Simulation summary

According to DFT (PBEsol), Cs<sub>2</sub>Pt<sub>3</sub>S<sub>2</sub>Se<sub>2</sub> (110) (space group Fmm2) (11.2 Å slab) has a work function Φ of 4.0 eV.

According to r2SCAN meta-GGA, Hf<sub>3</sub>C<sub>2</sub>N (110) (space group I4/mmm) (6.9 Å slab) has a work function Φ of 3.1 eV.

According to DFT (PBEsol), MnP-type palladium monogermanide (010) (space group Pnma) (5.3 Å slab) (remark: doubtful) has a work function Φ of 4.5 eV.

According to DFT-LDA, a (001) film of PtNi2 (about 12 Å thick ({110} on the underlying cubic axes), with Pd for the outermost Ni) has a work function Φ of 5.3 eV.

At the DFT (PBE) level, Ag<sub>2</sub>CdSn (010) (space group P2<sub>1</sub>/m) (9.6 Å slab) shows a work function Φ of 4.2 eV.

At the DFT (PBEsol) level, the (11-20) surface plane of titanium(II) sulfide (TiS) (space group P-6m2) (6.4 Å slab) shows a work function Φ of 3.8 eV.

According to RPBE+D3+SOC, a film, in (0001) orientation, of elemental silver (Ag) (thickness ~10 Å, Al replacing the outermost Ag atoms) has a work function Φ of 4.0 eV.

According to DFT (PBE), the (11-20) surface of WMoN2 (space group P-6m2) (5.7 Å film) has a work function Φ of 4.4 eV.

According to DFT (PBEsol), Fe<sub>2</sub>ZrSi<sub>2</sub> (100) (space group I4/mmm) (3.8 Å slab) (remark: doubtful) has a work function Φ of 4.7 eV.

Measurements on C (graphene, P63/mmc) find a work function of 4.6 eV (monolayer). According to DFT-LDA, a nanosheet of hexagonal graphite (carbon) (2L) (remark: doubtful) has a work function Φ of 4.7 eV.

According to DFT (PBEsol), the (100) surface plane of manganese monoarsenide (MnAs) (space group Pnma) (10.8 Å slab) has a work function Φ of 4.9 eV.

At the vdW-DF-C09 level, a nanosheet of AuBiAsCl (space group R3m) (1-layer-thick film) (remark: doubtful) shows a work function Φ of 5.2 eV.